First-principles data

With rVV10, we obtain for SnBrI (C2/m) (in the unit cell of PbBrI) a theoretical E<sub>g</sub> (direct) of 1.737 eV.
With HSE06, we obtain for Ba<sub>4</sub>N<sub>2</sub>HBr (R-3m) a theoretical E<sub>g</sub> (direct) of 2.049 eV.
With optB88-vdW, we obtain for K<sub>2</sub>Ca<sub>2</sub>BiAs (potassium calcium bismuth arsenide) (P4mm) a theoretical E<sub>g</sub> (direct) of 1.081 eV.
Calculations on ordered Sc<sub>0.5</sub>In<sub>0.5</sub>N (R-3m) (+2.4% biaxial strain in (0001), no Poisson relaxation) with HSE06 yield a theoretical E<sub>g</sub> (direct) of 3.111 eV.
Calculations on KAgO<sub>2</sub> (potassium silver oxide) (C2/c) (+1.5% biaxial strain in (001), no Poisson relaxation) with HSE06 yield a theoretical E<sub>g</sub> (direct) of 3.197 eV.
With HSE06, we obtain for Hg<sub>2</sub>ZnSeTe<sub>2</sub> (Imm2) (external pressure of 3 GPa) a theoretical E<sub>g</sub> (direct) of 0.522 eV.
With HLE16, we obtain for AsSeI (P3m1) a theoretical E<sub>g</sub> (direct) of 1.537 eV.
With GW (G0W0@r2SCAN), we obtain for Zn<sub>2</sub>As<sub>2</sub>O<sub>7</sub> (C2/m) (in the unit cell of Mn<sub>2</sub>As<sub>2</sub>O<sub>7</sub>) a theoretical E<sub>g</sub> (direct) of 4.569 eV.
Calculations on Ba<sub>2</sub>Ag<sub>5</sub>AsSe<sub>5</sub>S (Cm) with DD-RSH-CAM+SOC yield a theoretical E<sub>g</sub> (direct) of 1.252 eV.
Experimentally, BN (hexagonal (layered), P63/mmc) has a smallest direct gap of 6.42 eV (film, 300 K, photocurrent excitation spectroscopy). Calculations on w-BN (P6<sub>3</sub>mc) (under biaxial strain of -1% in the (11-20) plane) with PBEsol yield a theoretical E<sub>g</sub> (direct) of 8.197 eV.
Calculations on GaAl<sub>2</sub>As<sub>3</sub> (gallium aluminum arsenide) (Imm2) (external pressure of 2 GPa) with HSE06 yield a theoretical E<sub>g</sub> (direct) of 2.439 eV.
With HSEsol, we obtain for CaMg<sub>3</sub>Se<sub>4</sub> (calcium magnesium selenide) (Cm) (external pressure of 2 GPa) a theoretical E<sub>g</sub> (direct) of 2.715 eV.
Calculations on Sc<sub>3</sub>InYN<sub>5</sub> (scandium indium yttrium nitride) (R3m) with HSE06 yield a theoretical E<sub>g</sub> (direct) of 2.406 eV.
Calculations on RbYTe2 (R-3m) (on the lattice of RbScTe2) with DD-PBE0 yield a theoretical E<sub>g</sub> (direct) of 2.596 eV.
Calculations on SrPb<sub>4</sub>Se<sub>5</sub> (strontium lead selenide) (Immm) with OFR2 yield a theoretical E<sub>g</sub> (direct) of 1.092 eV.
In experiments on HgTe (F-43m) at ambient pressure, the band gap is 0 eV (a semimetal, at an unstated temperature). Calculations on zinc-blende HgTe (external pressure of 4 GPa) with HISS yield a theoretical E<sub>g</sub> (direct) of 0.486 eV.
With HSEsol, we obtain for SnGe<sub>5</sub> (tin germanide) (Imm2) (remark: doubtful) a theoretical E<sub>g</sub> (direct) of 0.378 eV.
Calculations on In2GaAl2P5 (I-4m2) with LDA yield a theoretical E<sub>g</sub> (direct) of 1.318 eV.
With LDA, we obtain for MgC<sub>2</sub> (magnesium carbide) (P4<sub>2</sub>/mnm) a theoretical E<sub>g</sub> (direct) of 2.652 eV.
With HSE06, we obtain for In<sub>4</sub>Al<sub>2</sub>AsPSb<sub>4</sub> (C2) (external pressure of 2 GPa) a theoretical E<sub>g</sub> (direct) of 0.832 eV.
With HSE06+D3(BJ), we obtain for ZnSb<sub>2</sub>Te (R3m) a theoretical E<sub>g</sub> (direct) of 0.635 eV and a hole effective mass (harmonic mean over directions) of 0.252 m_0.
With HSE06, we obtain for anhydrite (CaSO4) (Cmcm) (+1.6% uniaxial strain along [100], other dimensions held) a theoretical E<sub>g</sub> (direct) of 8.506 eV.
In experiments on GaSe (2H epsilon layered hexagonal, P-6m2), the smallest direct gap is 2.02 eV (300 K, optical absorption). Calculations on GaSe (gallium selenide) (C2/m) with r2SCAN+D3(BJ) yield a theoretical E<sub>g</sub> (direct) of 1.886 eV.
Calculations on MgZn<sub>2</sub>Te<sub>3</sub> (magnesium zinc telluride) (Imm2) with HISS yield a theoretical E<sub>g</sub> (direct) of 2.884 eV.